Simulation summary

r2SCAN+SOC run on Pb2CaTe3 [P-3m1] finished: calculated band gap = 0.57 eV
HSE06 hybrid DFT run on Co3Pt3Ni2 [Immm], (100) surface, 7.3 Å film finished: calculated band gap = 0.00 eV
rev-vdW-DF2 run on Nb2Ta [I4/mmm], (001) slab, 19.7 Å film finished: calculated band gap = 0.00 eV
r2SCAN meta-GGA run on RuSr2LiO6 [I4/m] finished: calculated band gap = 0.00 eV
DFT-LDA run on CoIr2Ru3 [P-3m1], (10-10) slab, 4.6 Å film finished: calculated band gap = 0.00 eV
HSE06 hybrid DFT run on ScSi [Pnma], (001) slab, 7.9 Å film finished: calculated band gap = 0.00 eV [lab value: bulk ScSi (Cmcm): band gap 0 eV (metallic, no gap)]
HISS run on WP2 [Cmc21], (100) surface, 4.7 Å film finished: calculated band gap = 0.00 eV [lab value: bulk WP2 (Cmc21): band gap 0 eV (a metal, no gap)]
GGA-PBEsol run on Cs4Cl3Br [I4/mmm], (100) surface, 3.5 Å film finished: calculated band gap = 4.26 eV
HSE06 hybrid DFT run on MgSbSe2Br [C2/m], (100) slab, 13.0 Å film finished: calculated band gap = 1.65 eV
HSE06 hybrid DFT run on Tl2Pd3Se4 [Fmmm], (001) surface, 12.0 Å film finished: calculated band gap = 1.25 eV
HISS run on LaSc5Zn4, (101) film, about 10 Å thick (on the ordered crystal's own axes), with Zr for the outermost Sc finished: calculated band gap = 0.00 eV
r2SCAN meta-GGA run on V2Mo3 [R-3m], (10-11) surface, 7.2 Å film finished: calculated band gap = 0.00 eV
HSE06 hybrid DFT run on KBr [R3m] finished: calculated band gap = 5.37 eV [lab value: KBr (rock salt, Fm-3m): band gap 7.4 eV (mostly low-temperature values)]
TPSS run on InAl5Sb2As4 [Pm] finished: calculated band gap = 0.76 eV
HSE06 hybrid DFT run on bismite (Bi2O3) finished: calculated band gap = 3.18 eV [lab value: band gap 2.8 eV (approximate)]
HSE12s run on Ru4WTi3 [R-3m], (11-20) slab, 4.3 Å film finished: calculated band gap = 0.00 eV
HSE06 hybrid DFT run on Sn4AgSb5 [I4/mmm], (110) slab, 12.0 Å film finished: calculated band gap = 0.00 eV
HSE06 hybrid DFT run on BaMg2O3 [Immm], (100) surface, 7.1 Å film finished: calculated band gap = 3.86 eV
TM run on CuAg2Mg [I4/mmm], (100) slab, 4.0 Å film finished: calculated band gap = 0.00 eV
r2SCAN meta-GGA run on Na4LiI5 [Immm], (100) surface, 6.7 Å film finished: calculated band gap = 3.69 eV
HSE06 hybrid DFT run on double perovskite WMgCa2O6, (010) slab, 5.6 Å film finished: calculated band gap = 4.42 eV
HSE06 hybrid DFT run on Al4CuNi2 [R-3m], (11-20) slab, 10.1 Å film finished: calculated band gap = 0.00 eV
DD-r2SCANH run on SbSeCl [P21/m] finished: calculated band gap = 1.61 eV
HSE06 hybrid DFT run on In2Se [P63/mmc] finished: calculated band gap = 0.00 eV